[PBEsol] wurtzite MgO (P6_3mc, No. 186): C33 = 105.1 GPa, C44 = 61.57 GPa, Poisson's ratio from the Hill-averaged bulk and shear moduli = 0.339, longitudinal sound speed in the polycrystalline material = 7.715 km s⁻¹, transverse acoustic velocity vT in polycrystalline form = 3.811 km s⁻¹, θD from elastic constants = 559.0 K; vs experiment: MgO (Fm-3m): Poisson's ratio 0.18 (295 K, Voigt-Reuss-Hill average of measured elastic constants); MgO (periclase, Fm-3m): Debye temperature 946 K (single crystal); MgO (rock salt, Fm-3m): longitudinal speed of sound 9.699 km/s (298 K, Hill average of single-crystal elastic constants, ultrasonic pulse), transverse speed of sound 6.04 km/s (polycrystal)
[PBE] Ni6CSn2 (P-62m, No. 189): C33 = 202.1 GPa, C44 = 70.42 GPa